Calculated properties

crystal, symmetry, functional, result, experiment
Mg2ScTaO6, P-1, r2SCAN+rVV10, volume 11 Å³ per atom, -
ZrP2S6, P42/m, r2SCAN+rVV10, calculated band gap 1.9 eV, -
defect chalcopyrite HgGa2Se4, I-4, r2SCAN+rVV10, change of the mean refractive index with pressure 11.98 10⁻³ per GPa; largest stress-optic coefficient 41.17 per TPa; largest acousto-optic figure of merit for longitudinal sound 19.4 10⁻¹⁵ s³/kg; largest Brillouin figure n⁷p²/ρv 557.7 10⁻⁹ m² s/kg, -
SrCu2Ga, R-3m, r²SCAN, ratio of the second-greatest to the greatest of the three principal plasma energies 1, -
CuHgSCl, Pmma, HSE, calculated least direct gap 2.17 eV, -
CuCd2InSe4, I-42m, HSE, calculated least direct gap 1.04 eV, "CuCd2InSe4 (alloy, F-43m): band gap 1.05 eV"
Li5N2H, Imm2, r²SCAN, density 1.22 g/cm³; energy above competing phases 117 meV/atom, -
Pb3Br2Cl4, P212121, r2SCAN+rVV10, formation energy -1.3 eV per atom, -
YCo2B2, I4/mmm, r2SCAN+rVV10, width of the hyperbolic range of photon energy 0.00 eV; chroma C* 9; lightness L* 74; redness a* 2; yellowness b* 9; least plasma energy over polarisations 3.94 eV, -
Zn4TiSnO8, Pmc21, HSE, calculated least direct gap 3.38 eV; calculated band gap with spin-orbit coupling 3.37 eV, -
Th2Bi, I4/mmm, r²SCAN, energy above competing phases 17 meV/atom; states at Fermi level 0.72 per eV per atom, -
BaTiSe3, Cmc21, HSE06 with spin-orbit coupling, excess of the least direct gap over the band gap by HSE06 with spin-orbit coupling 0.00 eV; narrowing of HSE06's band gap by spin-orbit coupling -0.06 eV, -
CaMnAsH, P4/nmm, r²SCAN, largest atomic moment 3.81 μB; magnetisation 0.00 T; lead of parallel spins over the best other order -504 meV per magnetic atom, -
PbPtTe, P213, r²SCAN, formation energy -0.4 eV per atom, -
Sc2RuSi2, C2/m, "r2SCAN+rVV10, from the Fermi surface", mean plasma frequency 2.06 eV, -
TlBaScBr6, P21, HSE, calculated band gap 4.2 eV, -
beta-PbO, Pbcm, DD-r2SCANH with spin-orbit coupling, calculated band gap 3.4 eV, "band gap 2.8 eV (massicot (β), approximate value)"
BaMo2P2, Immm, r²SCAN, density 6.24 g/cm³; energy above competing phases 12 meV/atom; cohesive energy 4.80 eV/atom; states at Fermi level 0.28 per eV per atom, -
cubic perovskite RbMgCl3, -, r2SCAN+rVV10, density 2.92 g/cm³; energy above competing phases -9 meV/atom; cohesive energy 3.62 eV/atom, "RbMgCl3 (6H, P63/mmc): density 2.77 g/cm³ (single crystal)"
CsAgCl2, R-3m, r²SCAN, volume 30 Å³ per atom, CsAgCl2 (Cmcm): volume 29.84 Å³/atom (diffraction)
LuTe, P-6m2, r²SCAN, formation energy -1.3 eV per atom, -
TcOsAl2, P4/nmm, "phonons alone in PBEsol, at 300 K, with spin-orbit coupling", "phonon-limited resistivity at 300 K, with spin-orbit coupling 31.74 μΩ cm; mean free path of electrons at 300 K, with spin-orbit coupling 6.0 nm", -
CaNi3Zn2, Cmmm, r²SCAN, volume 15 Å³ per atom, -
Cs2RbYCl6, Fm-3m, r2SCAN+rVV10, density 3.00 g/cm³; energy above competing phases 39 meV/atom; cohesive energy 3.97 eV/atom, -